DFT results

## BiTh2N2 (I4/mmm)
r²SCAN+rVV10 results
volume: 23.1 Å3/atom
measured: volume = 22.62 Å³/atom (diffraction)

## LaTiBO5 (P21/c), no spin
DFT (r2SCAN) results
volume: 11.9 Å3/atom

## KAlMo2O8 (P-3m1)
DFT (r2SCAN) results
volume: 15.6 Å3/atom

## BaGa2Al2 (I4/mmm)
DFT (r2SCAN) results
volume: 22.4 Å3/atom

## MgNb2W2O12 (R3)
DFT (r2SCAN) results
volume: 12.5 Å3/atom

## BaHgSn (P63/mmc)
DFT (r2SCAN) results
volume: 34.2 Å3/atom
measured: volume = 33.17 Å³/atom (diffraction)

## PbO (P4/nmm)
DFT (r2SCAN) results
volume: 21.2 Å3/atom
measured: volume = 19.84 Å³/atom (diffraction)

## CaPbTi2O6 (Cmc21)
DFT (r2SCAN) results
volume: 11.9 Å3/atom

## MgBeCl4 (I-4)
r²SCAN+rVV10 results
volume: 23.5 Å3/atom

## Sc2Al3C3N (P63/mmc)
DFT (r2SCAN) results
volume: 11.5 Å3/atom

## Y2PdTe2 (P-4m2)
r²SCAN+rVV10 results
volume: 25.7 Å3/atom

## Rb2ZrO3 (Cmc21)
DFT (r2SCAN) results
volume: 23.3 Å3/atom

## Dy2BiN (P4/nmm)
DFT (r2SCAN) results
volume: 23.3 Å3/atom

## CaZn (Cmcm)
r²SCAN+rVV10 results
volume: 25.8 Å3/atom

## GeIBr (Pnma)
DFT (r2SCAN) results
volume: 37.1 Å3/atom

## SrZnAsP (Imm2)
DFT (r2SCAN) results
volume: 22.0 Å3/atom